Calculated properties

Compound, Symmetry, System, Theory, Average volume per atom [Å^3/atom], expt.
Ni9Ga3C, P4/mmm, (001)-plane biaxial strain: -1.5%, PET-OMat-S (machine-learned potential), 11.1, -
MnCoSe, F-43m, -, LDA, 13.8, -
ordered Sn0.5Si0.5C, P3m1, -, PBEsol, 13.9, -
hcp Cu, -, -, PBE+D3(BJ), 11.5, Cu (Fm-3m): volume 11.81 Å³/atom (diffraction)
LuPrSn6, P4/mmm, -, SevenNet-0 (machine-learned potential), 26.7, -
BaAl2HfO6, P4/mmm, -, PBEsol, 10.3, -
PbGeTi2O6, P4/mmm, external pressure of 5 GPa, PET-OMAD-S (machine-learned potential), 11.4, -
ordered Cd0.875Zn0.125Se, P3m1, -, PBEsol, 27.5, -
Sr2TiPbO6, Fm-3m, -, MACE-MPA-0+D3(BJ) (machine-learned potential), 13.6, -
V3Mn3Sn2, Pm, "ε_[010] = -1%, uniaxial", MACE-MPA-0 (machine-learned potential), 14.8, -
Ti2VC3, Immm, -, PET-OMAD-S (machine-learned potential), 9.5, -
SrHfO3, Imma, (001)-plane biaxial strain: +1.5%, PBE, 14.3, -
tetragonal BaTiO3, -, -, SCAN, 13.0, volume 12.86 Å³/atom (diffraction)
β-Mn2V2O7, -, "ε_[010] = -1.2%, uniaxial", PBE, 12.6, unstrained Mn2V2O7 (C2/m): volume 12.85 Å³/atom (diffraction)
PdCuSn8, C222, -, PBE, 24.8, -
B4N3P, P3m1, -, PET-OMAD-S (machine-learned potential), 7.1, -